{"formula": "Co3Pd", "sg": "Imm2", "case": "(100) surface, 3.9 Å film", "xc": "PBEsol", "work function Φ [eV]": 4.67}
{"formula": "TaTiSi4", "sg": "#22", "case": "(110) facet, 4.2 Å film", "xc": "PBE", "work function Φ [eV]": 4.08}
{"formula": "Cu3Co", "sg": "#15", "case": "(001) facet, 3.5 Å film", "xc": "PBE", "work function Φ [eV]": 4.52}
{"formula": "θ-TaN", "sg": "P-6m2", "case": "(11-20) surface, 8.9 Å film", "xc": "PBE", "work function Φ [eV]": 4.45, "measured": "TaN (phase not stated): work function 4.3 eV (film, approximate, gate metal)"}
{"formula": "Cu", "case": "(110) film, about 10 Å thick, with Rh for the outermost Cu", "xc": "PBEsol", "work function Φ [eV]": 4.95}
{"formula": "VTiTa2C4", "sg": "#12", "case": "(010) facet, 7.7 Å film", "xc": "PBEsol", "work function Φ [eV]": 3.99}
{"formula": "ordered Ga0.5Al0.5", "sg": "#12", "case": "(100) facet, 14.2 Å film", "xc": "PBEsol", "work function Φ [eV]": 4.16}
{"formula": "FeB", "sg": "Pnma", "case": "(001) surface, 7.9 Å film", "xc": "PBEsol", "work function Φ [eV]": 4.85, "measured": "FeB (Pnma): work function 3.6 eV"}
{"formula": "IrTiO4", "case": "(100)-oriented film, about 10 Å thick ({110} on the underlying tetragonal axes)", "xc": "vdW-DF-C09", "work function Φ [eV]": 5.92}
{"formula": "Co3FeB2", "sg": "#42", "case": "(110) facet, 3.6 Å film", "xc": "PBE", "work function Φ [eV]": 4.40}
{"formula": "Sn8CuAu", "sg": "#21", "case": "(010) facet, 12.2 Å film", "xc": "PBEsol", "work function Φ [eV]": 4.00}
{"formula": "TaSTe", "sg": "#160", "case": "free-standing 2D crystal, 3 layers", "xc": "LDA", "remark": "doubtful", "work function Φ [eV]": 4.46}
{"formula": "BiSbSe2Te", "case": "Pb incorporated on the Sb sublattice in a sheet, 1 in 7", "xc": "LDA", "remark": "doubtful", "work function Φ [eV]": 5.22}
{"formula": "Al2CoCu", "sg": "#123", "case": "(110) facet, 4.0 Å film", "xc": "RPBE", "work function Φ [eV]": 4.56}
{"formula": "NbSe2", "sg": "P63/mmc", "case": "sheet, 1 layer", "xc": "PBE", "work function Φ [eV]": 5.51, "measured": "NbSe2 (P63/mmc): work function 5.9 eV"}
{"formula": "Zr (zirconium)", "sg": "#225", "case": "(001) facet, 8.9 Å film", "xc": "PBEsol", "work function Φ [eV]": 4.03, "measured": "Zr (P63/mmc): work function 4 eV"}